Computed values

| compound | space group | case | theory | remark | computed band gap Eg [eV] | expt. |
|---|---|---|---|---|---|---|
| Al2In | #139 | - | r2SCAN+rVV10 | - | 0.00 | - |
| Cr3Mn3Pt2 | #187 | on the lattice of Mo3Mn3Pt2 | WC | doubtful | 0.00 | - |
| MgTiO3 | Imma | - | DFT-LDA | - | 1.94 | MgTiO3 (geikielite, R-3): band gap 3.7 eV |
| O6V2Zn | #5 | +1.6% biaxial strain in the (001) plane | PBE0 | doubtful: this method may have relaxed the cell to another structure than the given one | 4.76 | unstrained O6V2Zn (C2/m): band gap 2.09 eV (powder, diffuse reflectance) |
| RuB2 | Pmmn | -2.4% uniaxial strain along [100] | DFT-LDA | - | 0.00 | unstrained RuB2 (Pmmn): band gap 0 eV (a metal, no gap) |
| LiNaOS | #156 | at 5 GPa | GGA-PBE | - | 0.00 | - |
| MoN2Zr | #187 | - | revPBE | - | 0.00 | - |
| BiSbSeTe2 | - | isolated sheet | HSEsol | - | 1.05 | - |
| InLiSb2Sr2 | #31 | +2.25% shear strain between [010] and [001] | GGA-PBEsol | - | 0.00 | - |
| CHf4N7Zr4 | #38 | at 5 GPa | GGA-PBEsol | - | 0.00 | - |
| BInNP | #156 | on the lattice of GaBNP | r2SCAN+D3(BJ)-ATM | - | 0.55 | - |
| Rb4PdPtC4 | C2/m | +1.5% shear strain between [010] and [100] | HSE06@PBE | - | 2.21 | - |
| AsIMg2 | #160 | - | LDA (VWN) | - | 0.64 | - |
| GeZnSSe | Pmm2 | - | HSEsol | - | 0.00 | - |
| Br2Mn | - | isolated sheet | r2SCAN0 | - | 5.65 | - |
| zinc-blende GeSi | - | +3.38% shear strain between [110] and [001] | r²SCAN | - | 0.59 | Si0.5Ge0.5 (alloy, amorphous): optical gap 1.45 eV (film, hydrogenated a-Si,Ge:H, about 50 at.% Ge, glow discharge, Tauc plot) |